Calculated properties

Task: estimate the r²SCAN result for ScZn2Ge (scandium zinc germanide) [P4/mmm].
Answer: calculated band gap 0.00 eV

Q: What does r²SCAN give for GaBP2 [P-4m2]?
A: The calculated band gap is 0.69 eV.

Q: What does HSE06 give for W2TiVO8 (tungsten titanium vanadium oxide) [Immm] (+2.4% (001) biaxial strain) (remark: not the ground state)?
A: The calculated band gap is 0.00 eV.

Task: estimate the rev-vdW-DF2 result for Sn2AsBr [Amm2] (uniaxial [100] strain of -1.5%).
Answer: calculated band gap 0.00 eV

Q: What does PBE0 give for PbCdS2 [I4/mcm] (on the lattice of PbHgS2)?
A: The calculated band gap is 1.11 eV.

Q: What does HSE06@PBE give for GaAl3O6 (gallium aluminum oxide) [Cm] (+1.5% (001) biaxial strain)?
A: The calculated band gap is 5.51 eV.
In experiments on GaAl3O6 (alloy, R-3c), the band gap is 7.88 eV (film, XPS energy-loss onset).

Q: What does WC give for Ni3Fe [R-3m] (at 9 GPa)?
A: The calculated band gap is 0.00 eV.

Q: What does LDA give for MgCd2ZnS4 [P3m1] (+2% uniaxial strain along [1-100])?
A: The calculated band gap is 1.22 eV.

Q: What does MS2 give for Ru2Co3Ni3 intermetallic [P-4m2]?
A: The calculated band gap is 0.00 eV.

Task: estimate the PBE0 result for zinc-blende HgTe.
Answer: calculated band gap 0.64 eV
In experiments on it, the band gap is 0.0 eV (zincblende, 298 K, zero-gap, direct).

Q: What does PBEsol give for MgCd2Te3 (magnesium cadmium telluride) [P3m1]?
A: The calculated band gap is 0.98 eV.

Q: What does PBEsol give for Ti7NbN8 (titanium niobium nitride) [C2/m] (uniaxial [100] strain of +2%)?
A: The calculated band gap is 0.00 eV.